Simulation summary

formula, space group, system, theory, remark, result, measured
VMoF6, R-3, "(10-10) surface, 7.4 Å film", HISS, -, maximum atom-resolved spin moment 2.021 Bohr magnetons, -
MgCoCrS4, Imma, -, TM, -, maximum atom-resolved spin moment 2.871 Bohr magnetons, -
(010)-oriented MnCo3Ga2 surface, Cmmm, 5.9 Å slab, HSE06, -, maximum atom-resolved spin moment 3.490 Bohr magnetons, -
Tl3FeCl5, Fmmm, "neutral vacancy on the Tl sublattice (VTl) (14-fold site), supercell of 36 atoms", HSE06, "doubtful: the cells may be in different spin or electronic states, so their differences needn't come from the stated change", maximum atom-resolved spin moment 3.653 Bohr magnetons, -
(10-10)-oriented CoAlF6 surface, R-3, 4.3 Å slab, r2SCAN+rVV10, -, maximum atom-resolved spin moment 3.174 Bohr magnetons, -
rhombohedral BFO, -, -, TASK, -, maximum atom-resolved spin moment 4.127 Bohr magnetons, "ordered moment 4.11 μB (rhombohedrally distorted perovskite, single crystal, for Fe)"
(100)-oriented CaMnF6 surface, C2/m, 3.9 Å slab, r2SCAN+rVV10, doubtful: the result may have an error that comes from the set-up or the analysis, maximum atom-resolved spin moment 2.519 Bohr magnetons, -
Ni2Mo3O8, P63mc, "Nb-on-Mo substitution (NbMo), 1/6 substitution", HSE06, -, maximum atom-resolved spin moment 1.745 Bohr magnetons, -
(001)-oriented clinopyroxene NaFeGe2O6 surface, -, 7.9 Å slab, r2SCAN+rVV10, not the ground state, maximum atom-resolved spin moment 4.035 Bohr magnetons, -
(101)-oriented Mg2TiAu3 surface, P4/mmm, 6.0 Å slab, r2SCAN+D3(BJ)-ATM, -, maximum atom-resolved spin moment 0.985 Bohr magnetons, -
SrRuTeO6, P312, -, r2SCAN+D3(BJ), -, maximum atom-resolved spin moment 1.291 Bohr magnetons, -
Cd18SnSe17, R3m, -, PBEsol, "doubtful: the moment doesn't fit the electron count, so bands are partly filled on this k-mesh", maximum atom-resolved spin moment 0.503 Bohr magnetons, -
(11-20)-oriented Ta2VO6 surface, P-31m, 7.7 Å slab, PBEsol+SOC, -, maximum atom-resolved spin moment 2.100 Bohr magnetons; highest atom-resolved orbital moment mL in absolute value 0.059 Bohr magnetons, -
orthorhombic copper germanate, Pmma, "Cr-on-Ge substitution (CrGe), 1/6 substitution", r2SCAN+rVV10, not the ground state, maximum atom-resolved spin moment 1.653 Bohr magnetons, -
tavorite-type LiPVO4F, -, "Mo-on-vanadium substitution (Mo_V) (site 1 of 2), doped with 25% molybdenum", HSE06, "doubtful: differences from other cells or methods may come from unequal k-meshes, smearings or other settings", maximum atom-resolved spin moment 1.974 Bohr magnetons, -
(110)-oriented HfIrCoIn surface, F-43m, 6.7 Å slab, PBEsol, doubtful, maximum atom-resolved spin moment 0.478 Bohr magnetons, -